Crystal & Symmetry & System & Theory & Remark & Result & experiment \\
\hline
Be4CdS5 & I-4m2 & - & PBEsol & - & enthalpy of formation -0.95 eV/atom & - \\
VTiCN & R3m & +1% axial strain in the [1-100] direction & RPBE & - & electronic density of states near the Fermi level (within about 0.2 eV) 0.419 states/eV per atom; avg. Fermi velocity vF 4.336 10⁵ m/s & - \\
ordered Sr0.5Ca0.5PbO3 & I-42m & keeping the SrCaSn2O6 lattice & LDA & - & mh* (harmonic average over directions) 0.631 m₀ & - \\
trigonal Te & P3121 & - & MS2 & - & lowest zone-center optical phonon frequency (negative if imaginary) 85.48 cm^-1 & - \\
ordered KNaSi0.25Ge0.75As2 & C2 & (001) biaxial strain, ε∥ = -3.6%, ε⊥ = 0 & PBE & - & theoretical band gap 0.69 eV & - \\
Ag3Cu3SnGe & Pmm2 & keeping the Ag3Cu3SnSb lattice & PBE & - & electronic density of states near the Fermi level (within about 0.2 eV) 0.309 states/eV per atom & - \\
ordered Ga0.5Al0.5P & R3m & - & PBEsol & - & incompressibility 78 GPa & - \\
rock-salt YN & - & -1.6% axial strain in the [110] direction & PET-OMat-S+D3(BJ) (machine-learned potential) & - & volume 14.2 Å³ per atom & unstrained YN (Fm-3m): volume = 14.50 Å³/atom (diffraction) \\
15R-SiC & R3m & - & PBE & - & volume 10.5 Å³ per atom & SiC (P3m1): volume = 10.34 Å³/atom (diffraction) \\
wurtzite GaSb & P6_3mc & -1% axial strain in the [11-20] direction & SevenNet-0 (machine-learned potential) & - & strain energy 0.425 meV per atom; uniaxial stress σ (positive in tension) -0.450 GPa & - \\
TiCuW2 & R3m & - & PBEsol & - & volume 15.1 Å³ per atom & - \\
AgAlSi2N4 & I-4 & - & r2SCAN & doubtful: it includes the strain energy of another functional's geometry & enthalpy of formation -0.85 eV/atom & - \\
TaNb3S8 & P2/m & +0.75% biaxial strain in the (001) plane & PBEsol & - & electronic density of states near the Fermi level (within about 0.4 eV) 0.559 states/eV per atom; strain energy 1.132 meV per atom; direction-averaged in-plane stress σip (positive for tension) 1.306 GPa & - \\
cotunnite-type BaBr2 & - & at 4 gigapascals & PBEsol & without LO-TO splitting & highest Γ-point phonon frequency 163 cm^-1 & - \\
Mg14AlSb & P-6m2 & -3.6% (10-10) biaxial strain & PBE & - & length of lattice vector c 9.779 Å; D_calc 2.353 g/cm³; average distance from each atom to its closest neighbor 3.034 Å; smallest first-neighbour distance of magnesium 3.011 Å; longest Mg–neighbour distance in the first coordination sphere 3.303 Å; strain perpendicular to the (10-10) plane 3.270 % & - \\
Zn3InGaO6 & R3m & - & PBE & - & volume 12.7 Å³ per atom & - \\
ordered Ga0.125Al0.875N & P4/mmm & - & PBEsol & - & enthalpy of formation -1.25 eV/atom & - \\
BP & P-6m2 & - & r2SCAN+rVV10 & - & Voigt–Reuss–Hill shear modulus 46.92 GPa; polycrystalline Young's modulus (Hill) 115.4 GPa; relative energy E_rel (reference: P63/mmc structure) 4.42 meV per atom; isotropic Poisson ratio (VRH) 0.230 & BP (F-43m): shear modulus = 136 GPa, Young's modulus = 362 GPa (polycrystal, nanoindentation), Poisson's ratio = 0.19 \\
ordered BaHf0.5Zr0.5O3 & Fm-3m & - & AM05 & - & theoretical band gap 3.34 eV & - \\
WMo3S3Se5 & P3m1 & +4.5% shear strain between [0001] and [1-100] & GFN1-xTB (tight binding) & doubtful: it relaxed to a cell whose proportions differ from the given one's by over 8% & theoretical minimum direct band gap 0.195 eV & - \\
antiperovskite Ca3SnO & Pm-3m & -0.75% biaxial strain in the (001) plane & PBE & - & D_calc 3.776 g/cm³; average distance from each atom to its closest neighbor 2.606 Å; smallest first-neighbour distance of oxygen 2.401 Å; longest O–neighbour distance in the first coordination sphere 2.431 Å; strain perpendicular to the (001) plane 0.495 % & - \\
Ga3AlAsP2Sb & Amm2 & - & PBEsol & - & enthalpy of formation -0.31 eV/atom & - \\
ordered Sn0.5Ge0.25Si0.25O2 & Cmmm & +1.2% axial strain in the [001] direction & PBEsol & - & strain energy 1.580 meV per atom; uniaxial stress σ (positive in tension) 4.100 GPa & - \\
W2MoSi6 & C222 & (001) biaxial strain, ε∥ = +2%, ε⊥ = 0 & RPBE & - & strain energy 15.51 meV per atom; direction-averaged in-plane stress σip (positive for tension) 8.649 GPa & - \\
MnCoPt3Pd3 & P-4m2 & uniaxial strain ∥ [001]: -3.6%, transverse dimensions constant & PBE & - & net spin moment 0.94 Bohr magnetons per atom & - \\
TiPt2PdSi4 & Pm & -3% (001) biaxial strain & r2SCAN & - & longest Si–neighbour distance in the first coordination sphere 2.666 Å; strain perpendicular to the (001) plane 3.001 % & - \\
Zr6CN3 & R3 & - & PET-OMAD-S (machine-learned potential) & - & elastic stiffness constant C44 101.3 GPa & - \\
ordered Hf1.5Zr0.5N & Amm2 & - & PET-OMat-S (machine-learned potential) & without LO-TO splitting & highest Γ-point phonon frequency 508 cm^-1 & - \\
AuAgCd6 & R-3m & - & PET-OMat-S (machine-learned potential) & - & enthalpy of formation -0.02 eV/atom & - \\
W3Re & Immm & +1.6% axial strain in the [010] direction & EAM (force field) & - & strain energy 4.778 meV per atom; uniaxial stress σ (positive in tension) 6.367 GPa & - \\
Co4AlSi & P-6m2 & - & PBE & - & volume 11.2 Å³ per atom & - \\
ZrNbCN & P4/mmm & -1% axial strain in the [001] direction & r2SCAN & without LO-TO splitting & highest Γ-point phonon frequency 572 cm^-1 & - \\